First-principles data

formula	symmetry	case	lab value	functional	remark	result
Ga3B3As4Sb2	P3m1, trigonal	-	-	DFT-PBEsol	-	reflectance at 589 nm 39.10 %; refractive index at 589 nm 4.198; extinction coefficient at 589 nm 0.743; refractive index at 193 nm 1.125; extinction coefficient at 193 nm 2.807
CdAt2	R-3m, rhombohedral	-	-	r2SCAN+rVV10	-	volume 38.7 Å³/atom
RhCoInAl	F-43m, cubic	-	-	DFT (r2SCAN)	doubtful: the cells may be in different spin or electronic states, so their differences needn't come from the stated change	lowest optical phonon at the zone centre (negative if imaginary) 180.8 cm⁻¹
Ta7Ni	I4/mmm, tetragonal	-	-	WC	-	calculated band gap 0.00 eV
SrGe3Te4	Pm, monoclinic	on the lattice of BaGe3Te4	-	SCAN0	-	calculated band gap 1.67 eV
Nb10PdPt	C2/m, monoclinic	-	-	PET-OMAD-S (machine-learned potential)	-	lowest optical phonon at the zone centre (negative if imaginary) -71.59 cm⁻¹
TiAuAl	P63/mmc, hexagonal	-	-	MS-PBEl	-	calculated band gap 0.00 eV
C10H24Cu2N4O8	P-1, triclinic	at 2 GPa	-	HSE06+D3(BJ)	not the ground state	largest spin moment on one atom 0.688 μB
Eu2PBr	R-3m, rhombohedral	+2% uniaxial strain along [11-20]	unstrained Eu2PBr (R-3m): a = 4.385, c = 21.9 Å	DFT-PBEsol	-	lattice constant c 20.76 Å; density 6.429 g/cm³; mean distance to the nearest neighbour 2.923 Å; shortest distance from Br to its first shell of neighbours 3.114 Å; longest distance from Br to its first shell of neighbours 3.130 Å; mean transverse strain -0.525 %
PdSnSe4	C2/m, monoclinic	started as P-1	-	SCAN+rVV10	-	calculated smallest direct gap 0.679 eV
Ba2SnGeO6	P4/mmm, tetragonal	-	-	hybrid DFT (HSE06)	-	calculated band gap 1.77 eV
PdTl2F5	P4/mmm, tetragonal	-	-	SevenNet-l3i5 (machine-learned potential)	-	volume 20.5 Å³/atom